Calculated properties

SevenNet-0+D3(BJ) (machine-learned potential) run on β-O (R-3m) (remark: doubtful: it relaxed to a cell whose proportions differ from the given one's by over 8%) finished: volume per atom = 19.4 Å^3/atom
GGA-PBEsol run on Ti3N (P6322, No. 182) finished: volume per atom = 13.5 Å^3/atom
r²SCAN+D3(BJ) run on C28H20N2O4 (C2/c), at 3 GPa finished: volume per atom = 8.2 Å^3/atom; vs lab value: C28H20N2O4 (C2/c) at ambient pressure: volume = 9.51 Å³/atom (123 K, diffraction)
r²SCAN-L run on Rh (Fm-3m), +2% uniaxial strain along [110] finished: volume per atom = 14.2 Å^3/atom; vs lab value: unstrained Rh (Fm-3m): volume = 13.75 Å³/atom (diffraction)
rigid-ion Morse (force field) run on spinel nickel germanate, pressure: 2.5 GPa finished: volume per atom = 10.0 Å^3/atom
GGA-PBEsol run on zirconium dodecaboride (Fm-3m, No. 225), ε_biax = +2% in the (001) plane finished: volume per atom = 7.9 Å^3/atom; vs lab value: unstrained ZrB12 (Fm-3m): volume = 7.81 Å³/atom (140 K, diffraction)
EAM (force field) run on Ti5W4Al (P4/mmm) finished: volume per atom = 16.8 Å^3/atom
r²SCAN run on RuW5Al6 (Immm, No. 71) finished: volume per atom = 15.1 Å^3/atom
SevenNet-l3i5 (machine-learned potential) run on Ni5Pd2Fe2 (C2/m, No. 12), ε_biax = -1.5% in the (010) plane finished: volume per atom = 12.1 Å^3/atom
PET-MAD-S 1.6 (machine-learned potential) run on hexalithium uranate (R-3m, No. 166), ε_biax = +1% in the (0001) plane finished: volume per atom = 11.7 Å^3/atom; vs lab value: unstrained Li6UO6 (R-3m): volume = 11.35 Å³/atom (diffraction)
PBEsol+SOC run on AuSbAs (P213), at 2 GPa finished: volume per atom = 21.7 Å^3/atom
r²SCAN run on Ni4Hf3Si4 (Immm, No. 71) finished: volume per atom = 13.8 Å^3/atom
MEAM (force field) run on Ni5Mn4 (I4/mmm, No. 139) (remark: not the ground state) finished: volume per atom = 11.6 Å^3/atom
r²SCAN+D3(BJ) run on WTaS4 (P-6m2) finished: volume per atom = 18.7 Å^3/atom
rMS-RPBEl run on Rb2CaBr4 (I4/mmm) finished: volume per atom = 43.9 Å^3/atom
PET-OMAD-S (machine-learned potential) run on Pd3PtNb2 (Pmm2, No. 25) finished: volume per atom = 15.3 Å^3/atom
GGA-PBEsol run on W2MoGe6 (C222) finished: volume per atom = 14.9 Å^3/atom
HISS run on CoTi (Pnma, No. 62) (remark: doubtful: it relaxed to a cell whose proportions differ from the given one's by over 8%) finished: volume per atom = 12.7 Å^3/atom
r²SCAN run on MnMgRb2F6 (Fm-3m, No. 225), (111)-layered antiferromagnetic order finished: volume per atom = 14.2 Å^3/atom
GGA-PBEsol run on CsCuF3 (P4/mbm) (remark: doubtful) finished: volume per atom = 16.3 Å^3/atom
r²SCAN run on Ga4NAs2P (R3m, No. 160), pressure: 5 GPa finished: volume per atom = 18.3 Å^3/atom
MACE-MPA-0 (machine-learned potential) run on Mn2GeAl (P4/mmm, No. 123) finished: volume per atom = 13.0 Å^3/atom
SevenNet-0 (machine-learned potential) run on TiCr2AlC2 (P63/mmc), at 10 GPa finished: volume per atom = 10.5 Å^3/atom
GGA-PBEsol run on Au2AlF5 (Immm) finished: volume per atom = 13.1 Å^3/atom
HSE run on AlNb3N2 (P63/mmc, No. 194), ε_biax = -3% in the (0001) plane finished: volume per atom = 12.7 Å^3/atom
r²SCAN run on Ti3Sn (Cmcm) finished: volume per atom = 17.8 Å^3/atom
HSE run on GaMn2Nb (Fm-3m, No. 225), (110)-layered antiferromagnetic order finished: volume per atom = 15.5 Å^3/atom
HSE run on copper aluminum ditelluride (I-42d, No. 122), -1.6% uniaxial deformation along [100] finished: volume per atom = 27.5 Å^3/atom
PET-OMat-S (machine-learned potential) run on In3CoSc3Ge2 (P-62m, No. 189) finished: volume per atom = 19.6 Å^3/atom
SevenNet-l3i5 (machine-learned potential) run on CoCr8 (I4/mmm, No. 139), +2.4% uniaxial deformation along [100] finished: volume per atom = 11.6 Å^3/atom
PET-MAD-S 1.6 (machine-learned potential) run on Zn5Be2S7 (R3m, No. 160), ε_biax = +3% in the (0001) plane finished: volume per atom = 18.9 Å^3/atom
GGA-PBEsol run on Rh2Pd7 (Fmmm) finished: volume per atom = 14.4 Å^3/atom